{"compound": "Hf2TaPt9", "space_group": "P4/mmm", "method": "r2SCAN", "average Bader volume of Hf [Å³]": 11.4, "average Bader volume of Ta [Å³]": 12.0, "average Bader volume of Pt [Å³]": 17.4}
{"compound": "V4Ge2CN", "space_group": "P-3m1", "method": "r2SCAN", "second-order elastic constant C11 [GPa]": 277, "second-order elastic constant C12 [GPa]": 120, "second-order elastic constant C13 [GPa]": 93.9, "second-order elastic constant C33 [GPa]": 220, "second-order elastic constant C44 [GPa]": 131, "second-order elastic constant C14 [GPa]": -0.9}
{"compound": "Sc(HCO2)3 (scandium triformate)", "space_group": "R-3c", "method": "r2SCAN+rVV10", "mean atomic volume [A^3/atom]": 10.8, "observed": "volume = 11.48 Å³/atom (293 K, diffraction)"}
{"compound": "CaMgIn", "space_group": "P-62m", "method": "r2SCAN", "mean atomic volume [A^3/atom]": 26.9}
{"compound": "BaDyFe2O5", "space_group": "Pmma", "method": "r2SCAN+U", "average Bader volume of Ba [Å³]": 22.1, "average Bader volume of Dy [Å³]": 13.0, "average Bader volume of Fe [Å³]": 9.2, "average Bader volume of O [Å³]": 12.7}
{"compound": "KHgAuS2", "space_group": "P2/c", "method": "r2SCAN+rVV10 shifted to the HSE06 gap", "n_∞": 2.39, "high-frequency dielectric constant ε_∞": 5.71, "refractive index at 589 nm": 2.56, "long-wavelength birefringence": 0.082, "optical birefringence at 589 nm": 0.123, "direct absorption onset at α = 1 μm⁻¹ [eV]": 2.93}
{"compound": "TlCuF3", "space_group": "I4/mcm", "method": "r2SCAN+U", "mean atomic volume [A^3/atom]": 14.3}
{"compound": "BaSe (barium monoselenide)", "space_group": "R3m", "method": "HSE06", "theoretical band-gap energy [eV]": 2.87, "observed": "BaSe (Fm-3m): band gap = 3.58 eV"}